First-principles data

Compound  Symmetry  System  measured  Theory  Remark  Result
CaCuP  P6_3/mmc  substitutional magnesium impurity at the copper site, 1 in 8  -  optB88-vdW  doubtful: it includes the strain energy of another functional's geometry  substitution energy 0.97 eV
HfSn2Se6  C2/m  ultrathin sheet, 1 layer  -  LDA  -  theoretical energy gap 0.18 eV
CdCl2  P-3m1  -  -  SevenNet-0+D3(BJ) (machine-learned potential)  -  compression modulus 18 GPa
In2PAs  R3m  neutral As-on-In antisite (next to 1 As and 3 P), 28-atom cell, from the pure elements  -  PBE+D3(BJ)  doubtful: it includes the strain energy of another functional's geometry  E_form 1.68 eV
Hg3Zn2CdS3Se3  P31m  neutral sulfur monovacancy (next to 1 Cd and 3 Hg), 36-atom cell  -  r²SCAN  -  mean outward NN displacement Δr around the defect -0.329 angstrom; maximum host-atom displacement Δr_max 0.797 angstrom
Ce2NAs  R-3m  (11-20) surface, 7.5 Å film  -  PBEsol  doubtful  electronic DOS in a window of about ±0.2 eV centered on the Fermi energy 2.970 states/eV per atom
beta-BiI  -  -  a = 14.359, b = 4.423, c = 10.481 Å (single crystal, 302 K, single-crystal X-ray diffraction, on the paper's own axes)  PBE+D3(BJ)  -  a 14.47 angstrom; b 4.374 angstrom; cell parameter along the c axis 10.57 angstrom
ordered Ga0.75Al0.25Sb  Cm  neutral gallium-on-aluminum antisite (site 1 of 2), 32-atom cell  -  PBEsol  -  mean outward NN displacement Δr around the defect -0.013 angstrom; maximum host-atom displacement Δr_max 0.017 angstrom